Simulation summary

We ran DFT (PBEsol) on Zn6SeS2Te3 (space group P31m, No. 157) and found that its cell parameter a is 7.045 Å, its lattice constant c is 6.690 Å, its volumetric mass density is 5.302 g/cm^3, its average nearest-neighbor distance is 2.418 Å, its shortest center-to-vertex distance in the Zn coordination polyhedron is 2.316 Å and its distance from Zn to its farthest first-shell neighbor is 2.629 Å.
When BaTiO3 (space group Amm2) is calculated with DFT (PBEsol), the cell parameter a is 3.956 Å, the lattice parameter b is 5.674 Å, the lattice constant c is 5.696 Å, the volumetric mass density is 6.057 g/cm^3, the average nearest-neighbor distance is 2.068 Å and the minimum nearest-neighbour distance for Ti is 1.865 Å. Measurements on it find a = 3.984, b = 5.674, c = 5.692 Å (diffraction, on the paper's own axes). Measurements on BaTiO3 (P4mm) find a density of 6.01 g/cm³ (ceramic, sintered, made by direct writing, near full density).
We ran DFT (r2SCAN) on TiMoN2 (space group P-6m2, No. 187) (-0.5% isotropic strain within the (0001) plane) and found that its cell parameter a is 2.955 Å, its lattice constant c is 10.40 Å, its volumetric mass density is 7.255 g/cm^3, its average nearest-neighbor distance is 2.124 Å, its shortest center-to-vertex distance in the Mo coordination polyhedron is 2.166 Å and its distance from Mo to its farthest first-shell neighbor is 2.194 Å.
We ran DFT (PBEsol) on PtPd2NiSi4 (space group Pm, No. 6) and found that its cell parameter a is 8.020 Å, its lattice parameter b is 3.487 Å, its lattice constant c is 8.039 Å, its volumetric mass density is 8.585 g/cm^3, its average nearest-neighbor distance is 2.374 Å and its β angle of the conventional unit cell is 95.01 degrees.
We ran rVV10 on pyrite-type PdSe2 and found that its cell parameter a is 6.336 Å, its volumetric mass density is 6.903 g/cm^3, its average nearest-neighbor distance is 2.527 Å, its shortest center-to-vertex distance in the Se coordination polyhedron is 2.464 Å and its distance from Se to its farthest first-shell neighbor is 2.655 Å. As measured, PdSe2 (distorted pyrite-type orthorhombic, Pbca) has a density of 6.77 g/cm³.
When an ultrathin sheet of As2O3 is calculated with DFT (PBEsol), the cell parameter a is 4.574 Å, the lattice parameter b is 16.31 Å, the average nearest-neighbor distance is 1.804 Å and the thickness between the outermost atoms is 2.174 Å.
We ran PBE+U on YW2VO8 (space group P2/c) and found that its cell parameter a is 5.318 Å, its lattice parameter b is 5.784 Å, its lattice constant c is 10.86 Å and its β angle of the conventional unit cell is 116.5 degrees.
When Ti3IrSi4 (space group Pm, No. 6) (+0.5% isotropic strain within the (001) plane) is calculated with DFT (r2SCAN), the cell parameter a is 4.939 Å, the lattice parameter b is 3.778 Å, the lattice constant c is 6.187 Å, the volumetric mass density is 6.449 g/cm^3, the average nearest-neighbor distance is 2.486 Å and the shortest center-to-vertex distance in the Ir coordination polyhedron is 2.489 Å.
We ran DFT (PBEsol) on Ge2SiN4 (space group P21/m, No. 11) (uniaxially strained by +2% along [100]) and found that its cell parameter a is 8.072 Å, its lattice parameter b is 3.027 Å, its lattice constant c is 7.928 Å, its volumetric mass density is 4.552 g/cm^3, its average nearest-neighbor distance is 1.787 Å and its shortest center-to-vertex distance in the Si coordination polyhedron is 1.736 Å.
When B2PN (space group P-4m2) is calculated with DFT (PBEsol), the cell parameter a is 2.886 Å, the lattice constant c is 4.134 Å, the volumetric mass density is 3.212 g/cm^3, the average nearest-neighbor distance is 1.728 Å, the shortest center-to-vertex distance in the N coordination polyhedron is 1.675 Å and the distance from N to its farthest first-shell neighbor is 1.675 Å.
We ran PBE+U on La3NiSnO8 (space group Cmcm, No. 63) and found that its cell parameter a is 6.055 Å, its lattice parameter b is 16.72 Å and its lattice constant c is 7.786 Å.
When CoFe (space group Cmmm, No. 65) (uniaxially strained by +1% along [001]) is calculated with DFT (PBEsol), the cell parameter a is 2.758 Å, the lattice parameter b is 3.979 Å, the lattice constant c is 3.978 Å, the volumetric mass density is 8.731 g/cm^3, the average nearest-neighbor distance is 2.420 Å and the shortest center-to-vertex distance in the Fe coordination polyhedron is 2.420 Å. In experiments on unstrained CoFe (wairauite, Pm-3m), the density is 8.23 g/cm³ (calculated from X-ray cell).
When HfMn3Fe3Ge6 (space group P2, No. 3) (uniaxially strained by -1% along [100]) is calculated with DFT (PBEsol), the cell parameter a is 4.917 Å, the lattice parameter b is 7.994 Å, the lattice constant c is 4.983 Å, the volumetric mass density is 9.195 g/cm^3, the average nearest-neighbor distance is 2.487 Å and the shortest center-to-vertex distance in the Ge coordination polyhedron is 2.445 Å.
We ran DFT (PBEsol) on AgCuO4 (space group Amm2, No. 38) (at p = 7.5 GPa) and found that its cell parameter a is 4.134 Å, its lattice parameter b is 2.949 Å, its lattice constant c is 9.496 Å, its volumetric mass density is 6.755 g/cm^3, its average nearest-neighbor distance is 1.965 Å and its shortest center-to-vertex distance in the Ag coordination polyhedron is 2.014 Å.
When Cu3Sn (space group Pmmn, No. 59) (at p = 6 GPa) is calculated with DFT (PBE), the cell parameter a is 4.295 Å, the lattice parameter b is 5.409 Å, the lattice constant c is 4.795 Å, the volumetric mass density is 9.222 g/cm^3, the average nearest-neighbor distance is 2.611 Å and the shortest center-to-vertex distance in the Sn coordination polyhedron is 2.699 Å. Experimentally, Cu3Sn (Pmmn) has a = 4.32, b = 5.49, c = 4.74 Å (diffraction, on the paper's own axes). Experimentally, Cu3Sn (orthorhombic Cu3Ti type, Pmmn) at ambient pressure has a density of 8.9 g/cm³.
We ran DFT (PBEsol) on CoNi3Ge2Si2 (space group Pm, No. 6) (+1.5% isotropic strain within the (001) plane) and found that its cell parameter a is 5.371 Å, its lattice parameter b is 3.307 Å, its lattice constant c is 5.639 Å, its volumetric mass density is 7.235 g/cm^3, its average nearest-neighbor distance is 2.298 Å and its shortest center-to-vertex distance in the Ge coordination polyhedron is 2.328 Å.